Computed values

With DFT-PBEsol, we obtain for SnMg₄GeO₈ (Cm, No. 8) a volume of 10.1 Å³/atom.
Calculations on PdCo (P6̄m2, No. 187) with DFT-PBEsol yield a volume of 12.7 Å³/atom.
With DFT-PBEsol, we obtain for SrY3In2 (Pmc21) a volume of 28.9 Å³/atom.
With MACE-MPA-0 (machine-learned potential), we obtain for Ba2LaO3 (C2/m) a volume of 20.6 Å³/atom.
Calculations on Fe₄Mn (Fmmm, No. 69) with MACE-MPA-0 (machine-learned potential) yield a volume of 11.5 Å³/atom.
Calculations on RbSrCl2Br (P4/mbm) with PET-OMAD-S (machine-learned potential) yield a volume of 34.3 Å³/atom.
Calculations on Al₂Cu₃ (R3̄m, No. 166) with PET-MAD-S 1.6 (machine-learned potential) yield a volume of 13.2 Å³/atom.
Calculations on V₃Si₂ (P4/mbm, No. 127) with DFT-r2SCAN yield a volume of 13.0 Å³/atom.
Calculations on Hg₂Fr₈AsP₃ (Pm, No. 6) with DFT-r2SCAN yield a volume of 48.1 Å³/atom.
Calculations on Tl₅Br₄I (C2/m, No. 12) with DFT-r2SCAN yield a volume of 38.4 Å³/atom.
Calculations on Cd₃ZnTe₄ (P4̄3m, No. 215) with MACE-MPA-0 (machine-learned potential) yield a volume of 34.9 Å³/atom.
With r2SCAN+D3(BJ)-ATM, we obtain for Sn₂InPd₈ (Immm, No. 71) a volume of 16.6 Å³/atom.
With MS-PBEl, we obtain for CdPb₂SSe₂ (C2, No. 5) a volume of 26.6 Å³/atom.
With DFT-r2SCAN, we obtain for AlLa (Cmcm, No. 63) a volume of 26.6 Å³/atom.
With DFT-r2SCAN, we obtain for AuNa₂Rb₃Sb₂ (R3̄m, No. 166) a volume of 34.4 Å³/atom.
Calculations on RuHf₂Si₂ (C2/m, No. 12) with DFT-r2SCAN yield a volume of 16.4 Å³/atom.
Calculations on Al₂EuGe₂ (P3̄m1, No. 164) with DFT-r2SCAN yield a volume of 22.1 Å³/atom. When it is measured, the volume is 22.51 Å³/atom (293 K, diffraction).
With PET-OMat-S (machine-learned potential), we obtain for CaIrZn2 (Cmcm) a volume of 19.5 Å³/atom.
Calculations on CuDySb₂ (P4/nmm, No. 129) with DFT-r2SCAN yield a volume of 23.1 Å³/atom.
Calculations on La₂NBi (P4/nmm, No. 129) with PET-OMat-S (machine-learned potential) yield a volume of 28.0 Å³/atom.
With GFN1-xTB (tight binding), we obtain for SnC₅Si₂ (I4̄, No. 82) a volume of 10.0 Å³/atom.
With DFT-PBEsol, we obtain for tetragonal PbTiO3 (P4mm) (remark: doubtful: it relaxed to a cell whose proportions differ from the given one's by over 8%) a volume of 12.6 Å³/atom. In the lab, it shows a volume of 12.62 Å³/atom (298 K, diffraction).
Calculations on RbCdIrCl6 (P312) with r2SCAN+rVV10 yield a volume of 29.0 Å³/atom.
With DFT-HSE06, we obtain for RhSrO₆I (P312, No. 149) a volume of 13.9 Å³/atom.